Zr3N4 [Fd-3m]
functional: PET-OMat-S (machine-learned potential)
highest zone-centre vibration of the computed cell: 758.1 cm⁻¹

tetragonal AgF₄P [P4/mmm, #123]
functional: PBEsol+D3(BJ)
formation energy: -1.4 eV per atom

Cd3SnTe4 [R-3m]
functional: r2SCAN meta-GGA
density of states within about 0.2 eV of the Fermi level: 0.151 states/eV per atom

monoclinic NOP [Cc, #9], (001) plane strained biaxially by +1%
functional: GGA-PBEsol
volume: 13 Å³ per atom

trigonal BaSi2 [P-3m1], +2.4% uniaxial strain along [0001], other dimensions held
functional: HSE06 hybrid DFT
remark: without LO-TO splitting
highest zone-center phonon frequency: 407 cm⁻¹
expt.: BaSi2 (orthorhombic, Pnma): highest zone-centre phonon = 486 cm⁻¹ (film, Raman microscopy)

NaGaH4 [F-43m]
functional: vdW-DF-cx
hole mass (harmonic mean over directions): 0.785 m_e

tetragonal AlMo₂Sb₃ [P-4m2, #115]
functional: optB88-vdW
density of states within about 0.2 eV of the Fermi level: 0.718 states/eV per atom
spin polarisation near the Fermi level: 35.34 %
largest spin moment on one atom: 0.498 μB

cubic SnTi₃ [Pm-3n, #223]
functional: GGA-PBEsol
lattice constant a: 5.177 Å
density: 6.279 g/cm³
mean distance to the nearest neighbour: 2.665 Å
expt.: SnTi3 (P63/mmc): density = 6 g/cm³